DFT results

At the r2SCAN meta-GGA level, SrCaB5O9Cl·H2O (P1) shows a mean atomic volume of 10 Å³ per atom. In the lab, it shows a volume of 10.34 Å³/atom (diffraction).